Task: estimate the GGA-PBEsol result for ordered W<sub>0.25</sub>Mo<sub>0.75</sub>N (space group #164) (remark: doubtful: it includes the strain energy of another functional's geometry).
Answer: E<sub>form</sub> -0.60 eV atom⁻¹

Task: estimate the AM05 result for Sr2ScRuO6 (space group R-3).
Answer: maximum atom-resolved spin moment 1.717 μB
Experiment gives Sr2ScRuO6 (P21/c) an ordered moment of 1.97 μB (for Ru, 3 K, neutron powder diffraction).